{"compound": "ZrO2", "space_group": "Pnma", "method": "SevenNet-0+D3(BJ) (machine-learned potential)", "average volume per atom [Å³/atom]": 21.9, "experiment": "ZrO2 (P21/c): volume 11.70 Å³/atom (diffraction)"}
{"compound": "Au2Mo2O7", "space_group": "P-1, triclinic", "method": "HSE06", "average volume per atom [Å³/atom]": 16.5}